optB88-vdW gives trigonal Al<sub>2</sub>As<sub>4</sub>BGa (P3m1, no. 156) (remark: without LO-TO splitting) a highest optical phonon frequency at Γ of 586 cm^-1.
DFT-PBEsol gives rhombohedral BiInO<sub>3</sub> (R-3, no. 148) (remark: without LO-TO splitting) a highest optical phonon frequency at Γ of 532 cm^-1.
MACE-MPA-0 (machine-learned potential) predicts that orthorhombic Ca<sub>2</sub>GeO<sub>6</sub>Si (Pmc2<sub>1</sub>, no. 26) (remark: without LO-TO splitting) has a highest optical phonon frequency at Γ of 953 cm^-1.
PET-OMAD-S (machine-learned potential) predicts that Ag2Al2SSe3 (C2) (remark: without LO-TO splitting) has a highest optical phonon frequency at Γ of 409 cm^-1.
PET-OMAD-S (machine-learned potential) predicts that orthorhombic AgBaGePdSn (Imm2, no. 44) (remark: without LO-TO splitting) has a highest optical phonon frequency at Γ of 189 cm^-1.
DFT-PBEsol predicts that YAgSSe (Cmm2) (remark: without LO-TO splitting) has a highest optical phonon frequency at Γ of 298 cm^-1.
PET-OMat-S (machine-learned potential) gives cubic SnTi<sub>3</sub> (Pm-3m, no. 221) (under biaxial strain of +1.6% in the (001) plane) (remark: without LO-TO splitting) a highest optical phonon frequency at Γ of 244 cm^-1.
r²SCAN+D3(BJ) predicts that γ-indium monoselenide (R3m, no. 160) (applied [1-100]–[11-20] shear of +1.12%) (remark: without LO-TO splitting) has a highest optical phonon frequency at Γ of 228 cm^-1. As measured, unstrained InSe (gamma (layered), R3m) has a highest zone-centre phonon of 227 cm⁻¹ (Raman).